Computed values

crystal & space group & lab value & theory & C$_{44}$ [GPa] & Poisson's ratio (Voigt–Reuss–Hill average) & longitudinal wave velocity of the polycrystalline aggregate [km s⁻¹] & transverse acoustic velocity v$_T$ in polycrystalline form [km s⁻¹] & θ$_D$ from elastic constants [K] \\
\hline
MgSiO3 & R3c & MgSiO3 (Pnma): longitudinal speed of sound 11.03 km/s (isotropic average of Brillouin elastic constants); MgSiO3 (enstatite, Pbca): Poisson's ratio 0.22, Debye temperature 734 K (298 K, from elastic constants); MgSiO3 (orthorhombic): transverse speed of sound 4.864 km/s (single crystal, 298 K, Hill average from single-crystal elastic constants, Brillouin scattering) & MACE-MPA-0 (machine-learned potential) & 120.3 & 0.243 & 10.12 & 5.893 & 948.1 \\